Computed values

CaTeO4 (Pbcn), neutral O vacancy, O-rich; r²SCAN; formation energy 2.2 eV
CuGe2P3 (Cc), (010) surface; r2SCAN+rVV10; surface energy 1.1 J/m2
orthorhombic Na2O4Pd3 (Immm); r²SCAN; volume 12 Å³/atom
tetragonal KPtSn3 (I4mm); r²SCAN; density 7.29 g/cm³; energy above competing phases 16 meV/atom; cohesive energy 3.63 eV/atom; states at Fermi level 0.42 per eV per atom
BaYCuS3 (Cmcm); r2SCAN+rVV10; formation energy -2.0 eV/atom
rocksalt dysprosium monoselenide(1 0 0) surface; r²SCAN; surface energy 0.5 J/m2
Hf3OsCu2 (P-3m1), (10-13) surface; r²SCAN; surface energy 2.0 J/m2
orthorhombic diyttrium triselenide (Fddd); r²SCAN; magnetic moment 0.0 μB/atom
tetragonal Al2NpPd5 (I4/mmm); r²SCAN; largest atomic moment 3.63 μB; magnetisation 0.00 T; size of the spin polarisation at Fermi level 0.00 %; lead of parallel spins over the best other order -120 meV per magnetic atom
CaZn2P2 (P-3m1), (10-11) surface; r2SCAN+rVV10; ionization potential 4.0 eV [measured: CaZn2P2 (P-3m1): ionisation energy 5 eV (powder, photoelectron yield spectroscopy)]
trigonal GaRh3Sc2(10-14) surface (P-3m1); RPBE (remark: on (10−14), next to Rh); barrier to splitting gaseous CH4 in RPBE 0.929 eV; transition-state energy for splitting CH4 in RPBE 0.93 eV
orthorhombic CuMgP (Pnma); r2SCAN+rVV10; density 4.52 g/cm³; cohesive energy 3.68 eV/atom